Computed values

delta-Al3Pd2 was studied in optB86b-vdW, where its volume per atom equals 16.0 Å³ per atom.
Within HSE, Be2CaP2 in P-3m1 is found to have a volume per atom of 15.9 Å³ per atom.
Within r²SCAN, TaMg2N3 in C2/c is found to have a volume per atom of 12.2 Å³ per atom.
Within r2SCAN+rVV10, ordered Cs1.75Rb0.25Te0.5S2.5 in P1 is found to have a volume per atom of 34.0 Å³ per atom.
YTeI in Pmmn was studied in r2SCAN+rVV10, where its volume per atom equals 38.0 Å³ per atom.
PdLi4H2F2 in I4/mmm was studied in r²SCAN, where its volume per atom equals 8.9 Å³ per atom.
Within r2SCAN+rVV10, GaNaH4 in P31c is found to have a volume per atom of 13.1 Å³ per atom. Experimentally, GaNaH4 (Cmcm) has a volume of 13.32 Å³/atom (diffraction).
Within r²SCAN, TaYN2 in P6_3/mmc is found to have a volume per atom of 12.1 Å³ per atom.
Within r²SCAN, monoclinic AlGaO3 is found to have a volume per atom of 9.8 Å³ per atom.
Within LDA, HfTcSi in P-62m is found to have a volume per atom of 15.1 Å³ per atom.
Within GGA-PBE, BaCu2 in P6/mmm is found to have a volume per atom of 25.1 Å³ per atom.
Within r2SCAN+rVV10, BeSc2C2 in I4/mmm is found to have a volume per atom of 12.6 Å³ per atom.
Within r2SCAN+rVV10, VO2F in Cc is found to have a volume per atom of 11.7 Å³ per atom.
Within r2SCAN+D4, BiI2Br in Pnma is found to have a volume per atom of 41.8 Å³ per atom.
Mg9NiCu8Sn9 in I-4m2 was studied in r²SCAN, where its volume per atom equals 19.6 Å³ per atom.
Within optB86b-vdW, β-TeI is found to have a volume per atom of 38.2 Å³ per atom. Measurements on TeI (C2/m) find a volume of 37.97 Å³/atom (diffraction).
FeMnNi2O6 in R3 was studied in r2SCAN+U, where its volume per atom equals 9.6 Å³ per atom.
PdGeS in P2_13 was studied in r²SCAN, where its volume per atom equals 17.3 Å³ per atom.
Within r²SCAN, TiNiBe4 in P-6m2 is found to have a volume per atom of 9.9 Å³ per atom.
Within HSE, rock salt CaSe in Fm-3m is found to have a volume per atom of 26.3 Å³ per atom.
MgTl2Cl2F2 in I4/mmm was studied in r2SCAN+rVV10, where its volume per atom equals 20.5 Å³ per atom.
Within HSE, KSCl5 in C2 is found to have a volume per atom of 28.8 Å³ per atom.
Within r²SCAN, TaRhSr2O6 in I4/m is found to have a volume per atom of 12.5 Å³ per atom.
Ru2YB2 in Fddd was studied in r²SCAN, where its volume per atom equals 14.3 Å³ per atom.